First-principles data

Compound	Symmetry	Case	Functional	Remark	Result	lab value
(111)-oriented Ga2O3 surface	Ia-3	-	DFT-r2SCAN	-	E_vac − E_VBM 7.19 eV	-
Bi2WO6	Aea2	-	DFT-HSE06	-	net spin moment 0.00 μ_B/atom	-
CdAcSbSe	Pmmn	-	r2SCAN+rVV10	-	formation enthalpy -1.23 eV per atom	-
W2AcTlO8	I-4	neutral Tl vacancy	DFT-r2SCAN	-	net moment change per monovacancy (ΔM_vac) 1 μB	-
BiNaS2	P41212	-	r2SCAN+rVV10	-	modulus of rigidity 26 GPa; E 62 GPa	-
Sr8Cu4NO32As7	Pm	-	r2SCAN+U	-	net spin moment 0.00 μ_B/atom	-
Rb2Ti2O5	C2/m	-	DFT-HSE06	-	calculated Eg (direct) 5.15 eV	-
SnCdLi2S4	C2/m	-	HSE06+D3	-	formation enthalpy -0.94 eV per atom	-
Rb3Hg2F7	Cmcm	-	r2SCAN+rVV10	-	calculated E_gap 1.88 eV	-
(10-17)-oriented Hf2N surface	R-3m	-	DFT-r2SCAN	-	surface formation energy 1.99 J/m²	-
NbSe2	P63/mmc	-	r2SCAN+rVV10	-	largest site-resolved magnetic moment 0.44 μB; saturation magnetic polarisation Js 0.00 T; unsigned degree of spin polarisation at EF 0.00 %; FM stabilisation energy against the most favourable competing order -5 meV per magnetic atom	-
(010)-oriented perovskite IrSrO3 surface	-	-	DFT-r2SCAN	-	surface formation energy 1.28 J/m²	-
AlLaSrGeO6	R3	-	SCAN	-	net spin moment 0.00 μ_B/atom	-
ordered GaTe0.5S0.5	Pmma	-	HSE06+D3	-	calculated Eg (direct) 1.42 eV; calculated band gap including spin-orbit coupling 1.23 eV; crystallographic density Dx 4.99 g/cm³; decomposition energy (negative if stable) 37 meV per atom	-
ordered Hf1.5Ti0.5Po	P4mm	-	r2SCAN+D4	-	K0 47 GPa	-
Ni2Mo3O11	P-1	-	r2SCAN+U+rVV10	-	formation enthalpy -1.73 eV per atom	-
CaGeO3 perovskite	Pnma	ion: Mn2+, site: Ca	a hybrid's calculation of manganese's light (HSE06 ΔSCF on r2SCAN+U's structure, scaled to measurement)	-	Mn²⁺ emission energy 2.14 eV	-
CsHf4Ta2Te2Se2	P-4m2	-	r2SCAN+rVV10	-	calculated E_gap 0.00 eV	-
AlIn2Mg3P3Se2S	Pmn21	-	r2SCAN+rVV10	-	volume 24.3 Å³ per atom	-
Nb3Bi2S6	P63/mcm	-	DFT-r2SCAN	-	modulus of rigidity 27 GPa; E 72 GPa	-
beta-NaVO3	Pnma	-	DFT-r2SCAN	-	crystallographic density Dx 2.82 g/cm³; decomposition energy (negative if stable) 59 meV per atom; cohesive energy 5.30 eV per atom	density = 2.92 g/cm³ (β, metamunirite, calculated from unit cell, X-ray)
(11-20)-oriented Ti4Pt2N3 surface	P-3m1	-	DFT-r2SCAN	-	Ead of F using r²SCAN -2.83 eV	-
(131)-oriented Ni15YSb4 surface	P4/m	-	RPBE	-	oxygen adsorption energy calculated with the RPBE functional -0.67 eV; CO adsorption energy using the revised PBE functional of Hammer, Hansen and Nørskov -1.80 eV; difference in adsorption energy (O minus CO) calculated with the RPBE functional 1.13 eV	-
Pt3Ni5O12	R-3	-	DFT-r2SCAN	-	modulus of rigidity 85 GPa; E 224 GPa	-
(001)-oriented Ag5Cu surface	P4/nmm	-	the study of adsorption in HSE06+D4 (starting from r2SCAN's structures)	on one of two sides that nearly tie	adsorption energy of hydrogen from HSE06 with the D4 dispersion correction 0.09 eV; E_ads of CO (HSE06+D4) -0.32 eV; difference in adsorption energies (H minus CO) at the HSE06-D4 level 0.41 eV	-
Zn4Pd4NiSr	P4/m	-	DFT-r2SCAN	-	net spin moment 0.00 μ_B/atom	-
(0001)-oriented Cu3Pt5Li surface	P-3m1	-	DFT-r2SCAN	-	workfunction 5.67 eV	-
W4TaRbS10	Amm2	-	r2SCAN+rVV10	-	net spin moment 0.00 μ_B/atom	-
PtSbSiS4Br3	P-1	-	r2SCAN+rVV10	-	crystallographic density Dx 4.63 g/cm³; decomposition energy (negative if stable) 30 meV per atom; cohesive energy 3.63 eV per atom	-
sillenite Bi12BO20	-	-	DFT-r2SCAN	-	volume 15.3 Å³ per atom	-
Ti2Nb3O19P3	P2/c	-	DFT-r2SCAN	-	volume 11.5 Å³ per atom	-
(010)-oriented Ta3InCdHgTl2O14 surface	C2/c	-	DFT-r2SCAN	from the mean of two faces 0.6 eV apart; a learned potential puts a cut that couldn't be used 0.16 J/m² lower	semilocal ionization energy 7.49 eV; semi-local DFT electron affinity (EA) 6.29 eV	-